Computed values

1. HfZr in P-3m1: LDA (remark: doubtful: it includes the strain energy of another functional's geometry) alloy formation energy referenced to the P6/mmm phases of zirconium and hafnium -1.295 meV/atom
2. PtAu5 in C2/m: PBE shortest interatomic contact 2.879 angstrom
3. tetragonal Fe2CoNi in P4/mmm, (110) facet, 4.1 Å thick: PBE average DOS within approximately ±0.2 eV of the Fermi level 0.766 states/eV per atom, spin polarisation in the vicinity of the Fermi level -58.97 %, largest single-site spin moment (m_max) 2.934 μB
4. half-Heusler LuNiSb in F-43m, (110) surface, 6.6 Å film: optB88-vdW electron work function 4.08 eV
5. cubic CsKAgInCl6 in F-43m: PBEsol theoretical density 3.666 g/cm³, mean nearest-neighbour (NN) spacing 2.761 angstrom, a 10.32 angstrom, average distance d_avg from Cs to the 12 nearest atoms 3.651 angstrom, average distance d_avg from K to the 12 nearest atoms 3.651 angstrom
6. cubic CsO4Cl in F-43m: PET-OMat-S (machine-learned potential) volume 22.1 Å³ per atom; vs measured: volume = 21.01 Å³/atom (diffraction)
7. ordered BiSbSe1.5Te1.5, freestanding sheet: LDA EA 5.21 eV
8. orthorhombic ScBi3O4S2 in Amm2: WC (remark: doubtful: it includes the strain energy of another functional's geometry) ΔEf -1.48 eV/atom
9. tetragonal Si3C in P-4m2, with +1.2% equibiaxial strain applied parallel to (001): r2SCAN+rVV10 average DOS within approximately ±0.4 eV of the Fermi level 0.097 states/eV per atom
10. L12 Au3Li, (111) facet, 6.9 Å thick: r2SCAN+D3(BJ) electron work function 4.64 eV
11. tetragonal LaAlO3 in I4/mcm, (100) facet, 8.1 Å thick: PET-OMat-S+D3(BJ) (machine-learned potential) surface energy γ 1.63 J m-2
12. coesite (SiO2), substitutional antimony impurity at the silicon site (site 2 of 2), 1 in every 8 substituted: PBEsol (remark: doubtful) energy of substitution 6.02 eV
13. trigonal CsInI2 in P-3m1: HSE06@PBE calculated minimum direct band gap 3.204 eV
14. Si5GeN8 in Pm, O substituting for N (site 5 of 8), 1 in 16: PBEsol energy of substitution 0.88 eV
15. HfS2, neutral vacancy on the sulfur sublattice in a sheet, supercell of 36 atoms: PBE thickness between the outermost atoms 3.116 angstrom, average outward displacement of the defect's nearest neighbors 0.395 angstrom, maximum host-atom displacement Δr_max 0.395 angstrom
16. WSeTe in P63mc: rVV10 a 3.473 angstrom, lattice constant c 13.69 angstrom, theoretical density 9.069 g/cm³, mean nearest-neighbour (NN) spacing 2.646 angstrom, average interlayer spacing 6.846 angstrom
17. hexagonal Mg2AlB6 in P6/mmm, neutral interstitial nitrogen, supercell of 36 atoms: PBE average DOS within approximately ±0.4 eV of the Fermi level 0.143 states/eV per atom
18. CaAl2Si2 in P-3m1, (11-20) surface, 4.1 Å film: PBEsol EA 3.70 eV
19. 2H-GaP, (10-10) facet, 16.6 Å thick: r²SCAN EA 3.77 eV; vs measured: GaP (cubic, F-43m): electron affinity = 4 eV
20. trigonal ordered Hf0.75Zr0.25S2 in P-3m1, neutral vacancy on the sulfur sublattice (site 3 of 4), supercell of 36 atoms: r²SCAN calculated maximum bandgap in the neighbourhood of the Fermi energy 1.147 eV, calculated energy gap between occupied and unoccupied states 0.000 eV
21. orthorhombic ScNbSi2 in Pmn21, (100) facet, 3.7 Å thick: MS2 (remark: doubtful: it includes the strain energy of another functional's geometry) surface energy γ 1.87 J m-2
22. Sb8Te5S7 in Pm: r2SCAN+rVV10 CBM effective mass 0.30 mₑ
23. cubic NiAl in P213, (001) facet, 6.9 Å thick: PBE electron work function 4.41 eV; vs measured: NiAl (CsCl structure (B2), Pm-3m): work function = 4.81 eV ((110) face, photoemission low-energy cutoff)
24. monoclinic As2STe2 in Cm, (010) facet, 5.9 Å thick: PBEsol mean nearest-neighbour (NN) spacing 2.458 angstrom, distance between the top and bottom atomic planes of the slab 4.149 angstrom, shortest interatomic contact 2.242 angstrom
25. Ba3EuO4 in Pm-3m: PBE theoretical density 6.372 g/cm³, mean nearest-neighbour (NN) spacing 2.735 angstrom, a 5.470 angstrom, average distance d_avg from Eu to the 6 nearest atoms 2.735 angstrom, average distance d_avg from Ba to the 6 nearest atoms 2.735 angstrom
26. orthorhombic NaAlF4 in Cmcm: LAK calculated energy gap 7.42 eV
27. rhombohedral GaS in R3m, freestanding sheet, 1L: HSE06@PBE valence band maximum below the vacuum level 6.81 eV; vs measured: GaS (P63/mmc): ionisation energy = 6.5 eV (ultraviolet photoemission in ultrahigh vacuum)
28. cubic MnFePdSi in F-43m, substitutional platinum impurity at the palladium site, dopant: Pt, 12.5%: PBEsol a 5.813 angstrom, mean dopant–neighbour distance over the 8 closest atoms 2.525 angstrom, relative change in volume per atom 0.167 %
29. monoclinic BaSeS in Cc, (010) facet, 4.9 Å thick: PBE0@PBE calculated energy gap 3.50 eV
30. ordered PtGe0.5Si0.5, (010)-oriented film, around 12 Å in thickness, indices relative to the ordered structure's axes, outermost Ge exchanged for Pb: PBEsol average DOS within approximately ±0.2 eV of the Fermi level 0.425 states/eV per atom
31. zinc-blende InSb in F-43m, (110) surface, 9.1 Å film: r²SCAN valence band maximum below the vacuum level 4.79 eV; vs measured: ionisation energy = 4.77 eV (single crystal, (110) face, 300 K, p-type, 5e14 cm-3, photoelectric emission)
32. rhombohedral AgLiTcCl6 in R3, substitutional zinc impurity at the lithium site, 1 in every 4 substituted: PBEsol energy of substitution 1.30 eV